As measured, CdTe (F-43m) has a band gap of 1.45 eV (bulk). DFT-r2SCAN predicts that CdTe has a calculated electronic band gap of 1.16 eV.

DFT (LDA) gives BiPF10 (P-1) (+3% biaxial strain in the (010) plane) an effective mass of electrons of 1.81 m₀.

MACE-MPA-0 (machine-learned potential) gives monoclinic Ti$_{2}$ZrHfO$_{8}$ (Pm, no. 6) a mean atomic volume of 11.2 Å³ per atom.

DFT-PBE gives monoclinic TiSi$_{2}$O$_{6}$ (C2, no. 5) (remark: doubtful) an effective mass of electrons of 5.05 m₀.

DFT-PBEsol predicts that tetragonal SnNbPb$_{2}$O$_{6}$ (P4/mmm, no. 123) has a mean atomic volume of 13.5 Å³ per atom.

GFN1-xTB (tight binding) predicts that rhombohedral GeSi$_{4}$C$_{5}$ (R3m, no. 160) has a mean density of states in a window of roughly ±0.2 eV centred on E$_{F}$ of 0.151 states/eV per atom.

SevenNet-l3i5 (machine-learned potential) gives cubic TiO$_{2}$ (Fm-3m, no. 225) (on the lattice of HfO2) a second-order elastic constant C$_{11}$ of 455.7 GPa, a second-order elastic constant C$_{12}$ of 8.74 GPa and a second-order elastic constant C$_{44}$ of -11.61 GPa.

Experimentally, CuGd2O4 (I4/mmm) has a volume of 12.85 Å³/atom (diffraction). DFT (LDA) gives tetragonal CuGd$_{2}$O$_{4}$ (I4/mmm, no. 139) a mean atomic volume of 12.2 Å³ per atom.